Computed values

When Nb2AlGa5 (Cmmm) is calculated with GGA-PBE, the volume per atom is 16.0 Å3/atom.
When a two-dimensional crystal of 1T-SnSSe (1L) is calculated with HSE06@PBE, the calculated electronic band gap is 1.59 eV. When SnSSe (alloy, P-3m1) is measured, the band gap is 1.59 eV (nanostructure, diffuse reflectance).